Calculated properties

crystal; symmetry; system; functional; remark; result; observed
tetraphosphorus pentasulfide (P4S5); P21/m, #11; under +3.6% shear between [100] and [010]; LDA; -; calculated lowest direct band-gap energy E_dir 2.046 eV; -
double perovskite BYNO; -; under biaxial strain of +1% in the (111) plane, other dimensions fixed; PBE; -; "energy relative to the unstrained structure 2.917 meV per atom; ⟨σ_∥⟩ (tension positive) 2.975 GPa"; -
double perovskite barium ferromolybdate; -; -; PBE+U; -; net magnetic moment μ 0.40 μB/atom; saturation moment per atom = 0.37 μB (polycrystal, 8 K, SQUID magnetometry)
L10 PtZn; P4/mmm; -; PBE; -; formation energy -0.55 eV/atom; -
Ni2TaHf2Si3; Cm, #8; -; PBE; doubtful: it includes the strain energy of another functional's geometry; formation energy -0.79 eV/atom; -
germanium monosulfide (GeS); -; atomically thin sheet, uniaxial strain of -0.8% in the sheet plane, transverse to the shortest primitive vector; PBEsol; -; CBM depth below vacuum 3.30 eV; -
pyrite iridium ditelluride; -; -; PBEsol; -; mean atomic volume 22.4 A^3/atom; IrTe2 (C2): volume = 23.77 Å³/atom (100 K, diffraction)
SnTiSe4; -; atomically thin sheet, +4.8% in-plane biaxial strain; PBEsol; -; E_vac − E_F 6.04 eV; -
AlGaO3; Cm, #8; +3% equibiaxial strain in (100); PBEsol; -; "a-axis lattice constant 11.71 Å; b lattice parameter 3.072 Å; c-axis lattice parameter 5.894 Å; D_calc 4.695 g cm⁻³; mean distance to the closest neighbouring atom 1.839 Å; minimum first-shell distance around Ga 1.836 Å"; -
wurtzite gallium(III) arsenide; P63mc, #186; uniaxially strained by +3.6% along [11-20]; LDA; -; mean atomic volume 22.9 A^3/atom; unstrained GaAs (F-43m): volume = 22.59 Å³/atom (diffraction)
Zn2SrAs2; P-3m1, #164; -; HSE06@PBE; -; calculated lowest direct band-gap energy E_dir 1.008 eV; -
HfZr3O8; Amm2; +2.25% uniaxial strain along [010], other dimensions held; rev-vdW-DF2; -; calculated band gap E_g 3.93 eV; -
AlInBN3; P3m1, #156; -; HSE06@PBE; -; calculated band gap E_g 1.15 eV; -
ordered In1.5Ga1.5N2As; P3m1, #156; uniaxially strained by +2.25% along [0001]; PET-MAD-S 1.6 (machine-learned potential); -; mean atomic volume 17.0 A^3/atom; -
MgZnO2; P3m1; +2% biaxial strain in the (0001) plane; LDA; -; out-of-plane strain ε_⊥ for the (0001) orientation -2.764 %; -
PdCo; R-3m, #166; -0.75% equibiaxial strain in (10-10); EAM (force field); -; mean atomic volume 13.1 A^3/atom; -
HfLi5P3; C2/c, #15; -2.4% equibiaxial strain in (001); PBEsol; -; mean atomic volume 16.7 A^3/atom; -
TiBi2BeO6; P4mm, #99; -; PBE+D3(BJ); -; "D_calc 7.868 g cm⁻³; mean distance to the closest neighbouring atom 1.892 Å; a-axis lattice constant 5.151 Å; c-axis lattice parameter 4.542 Å; average Be-site bond length (5 nearest neighbors) 1.827 Å"; -
CrWTaC; P-3m1, #164; -; PET-OMat-S (machine-learned potential); -; mean atomic volume 13.4 A^3/atom; -
LiAg; Pm-3m, #221; cell parameters taken from AgMg; PBEsol; -; "average DOS within approximately ±0.2 eV of the Fermi level 0.295 states/eV per atom; modulus of rigidity (Hill average) 10.40 GPa; VRH Young's modulus 27.20 GPa"; -
SrV2As2; P-3m1; on the lattice of SrMn2As2; PBE; -; net magnetic moment μ 0.00 μB/atom; -
Pd3Al2; Fmmm, #69; -; rVV10; doubtful: it includes the strain energy of another functional's geometry; formation energy -0.78 eV/atom; -
MgZn7O8; P3m1; -; PBE; -; "a-axis lattice constant 3.290 Å; c-axis lattice parameter 21.13 Å; D_calc 5.114 g cm⁻³; mean distance to the closest neighbouring atom 2.001 Å"; -
ordered MoSSe0.5Te0.5; P3m1, #156; +1.5% equibiaxial strain in (0001); PBE+D3(BJ); -; softest optical mode frequency at q = 0 (negative if unstable) 32.33 cm-1; -
Mg2SnGeN4; Pc; -; PBEsol+D3; -; harmonic average of the effective mass of holes over crystal directions 0.497 mₑ; -
SrCa2P2O8; R-3m, #166; uniaxially strained by +1.2% along [0001]; r2SCAN+rVV10; -; "energy relative to the unstrained structure 1.026 meV per atom; uniaxial stress (tension positive) 2.429 GPa"; -
Sn2In3; Fmmm, #69; under biaxial strain of +2.4% in the (001) plane, other dimensions fixed; LDA; doubtful; energy relative to the unstrained structure 9.597 meV per atom; -
ordered In0.75Ga0.25P; Amm2, #38; under biaxial strain of +1.5% in the (001) plane, other dimensions fixed; PBEsol; -; "harmonic average of the effective mass of holes over crystal directions 0.120 mₑ; energy relative to the unstrained structure 4.915 meV per atom; ⟨σ_∥⟩ (tension positive) 2.175 GPa"; -
CrNb2Ta2N5; C2/m, #12; -; PBEsol; -; formation energy -1.04 eV/atom; -
Mn2PI; Cm, #8; uniaxially strained by -3% along [100]; PBE+U; -; largest atomic spin magnetic moment 4.160 μ_B; -
ordered PdGe0.25Si0.75; Pm, #6; uniaxially strained by +1% along [100]; PBE; -; "average DOS within approximately ±0.2 eV of the Fermi level 0.267 states/eV per atom; energy relative to the unstrained structure 0.402 meV per atom; uniaxial stress (tension positive) 0.880 GPa"; -
SnSi11; P-4m2; -; r2SCAN; without LO-TO splitting; highest optical phonon frequency at Γ 504 cm-1; -